First-principles data

Crystal & Symmetry & experiment & Theory & Remark & Formation energy [eV per atom] \\
\hline
ScZrAl & P4/nmm & - & SevenNet-l3i5 (machine-learned potential) & - & -0.33 \\
CaPtPb2O6 & #65 & - & MACE-MPA-0 (machine-learned potential) & - & -1.44 \\
SrCaBiBr & #160 & - & hybrid DFT (HSE06) & doubtful: it includes the strain energy of another functional's geometry & -1.47 \\
La3ZnN & #123 & - & DFT-PBEsol & - & -0.71 \\
ordered MnAlSi0.5Ge0.5 & #74 & - & hybrid DFT (HSE06) & doubtful & -0.09 \\
iron platinum & #129 & FePt (P4/mmm): formation enthalpy = -46 kJ/mol, or -0.2384 eV/atom (high-temperature direct synthesis calorimetry) & DFT-PBEsol & - & -0.09 \\
Ca4H5F3 & #215 & - & DFT (LDA) & - & -2.02 \\
Ca2Pd3Zn & #166 & - & hybrid DFT (HSE06) & - & -0.81 \\
In2SeBr6 & #87 & - & DFT-PBEsol & - & -0.53 \\
InGa4P4Sb & R3m & - & hybrid DFT (HSE06) & doubtful: it includes the strain energy of another functional's geometry & -0.38 \\
K2OsO2Br4 & #139 & - & DFT-PBEsol & - & -1.19 \\
Pb3Zn2S5 & C2/m & - & DFT (r2SCAN) & - & -0.65 \\
AuCuBr6 & #148 & - & LAK & doubtful: it includes the strain energy of another functional's geometry & -0.31 \\
ordered In0.6Al0.4As0.6Sb0.4 & #160 & - & r2SCAN+SOC & - & -0.34 \\
Cs2ZnSnTe4 & I-42m & - & DFT-PBEsol & - & -0.63 \\
K6Au4BrCl & I4/mmm & - & DFT-PBEsol & - & -0.69 \\
Ba2PbSiSe6 & #5 & - & DFT (r2SCAN) & - & -1.16 \\
Ca2RuIrGaSi & Pmm2 & - & DFT-PBEsol & - & -0.63 \\
InMg5 & #123 & - & DFT-PBEsol & - & -0.03 \\
HCoO2 & Cmc21 & - & RPA@r2SCAN & - & -1.10 \\
RbNaAuBi & #40 & - & DFT-PBEsol & - & -0.32 \\
PtIn4 & #221 & - & SCAN & doubtful: it includes the strain energy of another functional's geometry & -0.21 \\
In3PSb2 & #119 & - & OFR2 & - & -0.19 \\
LuScV2O8 & #82 & - & optB88-vdW & doubtful: it includes the strain energy of another functional's geometry & -3.19 \\